Calculations on Ta2TiC3 (tantalum titanium carbide) (space group C2/m, No. 12) (uniaxial strain ∥ [100]: -4.5%) with DFT-PBEsol yield a volume per atom of 10.3 A^3/atom.
With DFT-HSE06, we obtain for InAlCdO4 (indium aluminum cadmium oxide) (space group R3m, No. 160) a theoretical minimum direct energy gap of 2.530 eV.
With rev-vdW-DF2, we obtain for the Hf-Re compound HfRe2 (space group P6_3/mmc, No. 194) (+1.5% equibiaxial strain in (0001)) a volume per atom of 17.3 A^3/atom.
Calculations on AlVAs2I2 (space group Cm, No. 8) with PBE+D3(BJ) yield a density of states within about 0.2 eV of the Fermi energy of 0.297 states/eV per atom, an electron spin polarization in an energy window around EF of 18.93 % and a max. atomic spin moment ms of 0.802 Bohr magnetons.
With SevenNet-l3i5 (machine-learned potential), we obtain for HfSnO4 (space group P2/c) a volume per atom of 12.4 A^3/atom.
Calculations on LuCu4Al8 (space group I4/mmm) with DFT-r2SCAN yield a lattice constant a of 8.711 Å, a lattice parameter c of 5.059 Å, a ρ_calc of 5.581 g/cm3 and an average distance from each atom to its closest neighbor of 2.607 Å.
With GW (G0W0@PBE), we obtain for rocksalt sodium bromide (space group Fm-3m, No. 225) (-1.5% equibiaxial strain in (111)) a theoretical minimum direct energy gap of 6.494 eV. In experiments on unstrained NaBr (NaCl structure, Fm-3m), the band gap is 7.5 eV.
Calculations on rhodochrosite (manganese(II) carbonate) (space group R-3c, No. 167) (+2% equibiaxial strain in (10-10)) with DFT-PBEsol yield a volume per atom of 10.2 A^3/atom. Measurements on unstrained MnCO3 (R-3c) find a volume of 10.29 Å³/atom (295 K, diffraction).
With DFT-PBE, we obtain for the La-Cu-In compound La2CuIn (space group P4/mmm, No. 123) a density of states within about 0.2 eV of the Fermi energy of 1.155 states/eV per atom and a mean carrier speed at the Fermi energy of 2.556 10⁵ m/s.
Calculations on Be3CoO4 (space group I-42m) with PET-OMat-S (machine-learned potential) (remark: without LO-TO splitting) yield an ω_max(Γ) of 747 1/cm.
Calculations on Re2WTiTe8 (space group Pm) (at 0.5 GPa) with r2SCAN+rVV10 yield a density of states within about 0.4 eV of the Fermi energy of 0.402 states/eV per atom.
Calculations on Ti4Ru2CN (space group P-3m1, No. 164) (cell parameters taken from Ti4Mo2CN) with DFT-PBEsol yield a density of states within about 0.2 eV of the Fermi energy of 0.669 states/eV per atom.
With HSE06@PBE, we obtain for a two-dimensional structure of GeSe (germanium monoselenide) a theoretical bandgap energy of 1.55 eV.
With PET-OMat-S (machine-learned potential), we obtain for a two-dimensional structure of HfSeTe (+6% in-plane biaxial strain) (remark: without LO-TO splitting) an ω_max(Γ) of 173 1/cm.
Calculations on CuInTe2 (copper indium ditelluride) (space group I-42d, No. 122) with DFT-PBE yield a lattice constant a of 6.295 Å, a lattice parameter c of 12.64 Å, a ρ_calc of 5.749 g/cm3 and an average distance from each atom to its closest neighbor of 2.672 Å. When CuInTe2 (I-42d) is measured, a = 6.17 Å (298 K) and the density is 6.1 g/cm³ (chalcopyrite).
With DFT-HSE06, we obtain for GeSi2 (space group Cm, No. 8) (6 GPa) a theoretical bandgap energy of 0.88 eV.
With PET-OMAD-S (machine-learned potential), we obtain for LiCuO (lithium copper oxide) (space group I4/mmm, No. 139) a volume per atom of 11.1 A^3/atom. In experiments on LiCuO (I4/mmm), the volume is 11.50 Å³/atom (diffraction).
With HSEsol, we obtain for InSbSe3 (space group R3m) a theoretical minimum direct energy gap of 0.883 eV. In the lab, InSbSe3 (Pnma) shows a band gap of 0.92 eV (optical measurement).
With DFT-PBEsol, we obtain for TiGe2O6 (space group C2, No. 5) (uniaxial strain ∥ [001]: +1.5%) a lattice constant a of 9.494 Å, a cell length b of 4.977 Å, a lattice parameter c of 5.866 Å, a ρ_calc of 3.465 g/cm3, an average distance from each atom to its closest neighbor of 1.755 Å and a shortest Ge nearest-neighbour distance of 1.741 Å.
With PBE+U, we obtain for H4CoO2Cl2 (space group C2/m, No. 12) a magnetic moment per atom of 0.33 μ_B/atom. In the lab, it shows a saturation moment per atom of 0.3333 μB (in a saturating field, 4 K, magnetization).
Calculations on Cd4TeSeS2 (space group Cm) with DFT-HSE06 yield a theoretical bandgap energy of 1.33 eV.
With DFT-PBE, we obtain for KSrVO4 (potassium strontium orthovanadate) (space group Pnma, No. 62) (+3% (100) biaxial strain, out-of-plane dimension fixed) (remark: doubtful) a hole effective mass mh* harmonically averaged over directions of 2.863 m_e.
With DFT-PBE, we obtain for YSc2AlN4 (yttrium scandium aluminum nitride) (space group P4mm, No. 99) a hole effective mass mh* harmonically averaged over directions of 0.545 m_e.
Calculations on BaSrZrTiO6 (space group Pmmm, No. 47) (uniaxial strain ∥ [010]: -1.6%) with DFT-PBE yield a ΔE vs. the undeformed cell of 2.844 meV atom⁻¹ and a stress along the uniaxial loading direction (positive for tension) of -3.977 GPa.
Calculations on zincblende zinc telluride with PET-OMat-S (machine-learned potential) yield a volume per atom of 29.5 A^3/atom. When it is measured, the volume is 28.22 Å³/atom (diffraction).
With PBEsol+D3(BJ)-ATM, we obtain for alpha-quartz SiO2 (space group P3221) (+2% biaxial strain in the (0001) plane) (remark: without LO-TO splitting) an ω_max(Γ) of 1133 1/cm. Experiment gives unstrained SiO2 (P3221) a highest zone-centre phonon of 1157 cm⁻¹ (1.5 K, infrared reflectivity fit).
With r2SCAN+D3(BJ), we obtain for SrPbCl4 (strontium lead chloride) (space group P4/nmm, No. 129) (remark: doubtful) an average electron effective mass of 0.63 m_e.
With DFT-PBE, we obtain for Nb2Se5 (niobium selenide) (space group Pmm2, No. 25) a density of states within about 0.4 eV of the Fermi energy of 0.498 states/eV per atom.
With DFT (LDA), we obtain for romarchite (stannous oxide) (remark: without LO-TO splitting) an ω_max(Γ) of 471 1/cm.
With optB86b-vdW, we obtain for the Mn-Co-Ga-Sn compound Mn3Co3GaSn (space group P4mm, No. 99) a formation energy of 0.03 eV atom⁻¹.
Calculations on HfZrNi2Si4 (hafnium zirconium nickel silicide) (space group Pm, No. 6) (+0.75% equibiaxial strain in (001)) with DFT-PBEsol yield a d_max from Si to its first coordination shell of 2.915 Å and an ε⊥ (normal to the (001) plane) of -0.835 %.
Calculations on BaPb3Al2Ta2O12 (space group I4mm, No. 107) with DFT-PBEsol yield a G_Hill of 110.1 GPa, an E_Hill of 275.4 GPa, an elastic constant C11 of 345.8 GPa, an elastic constant C12 of 116.1 GPa and an elastic constant C13 of 114.6 GPa.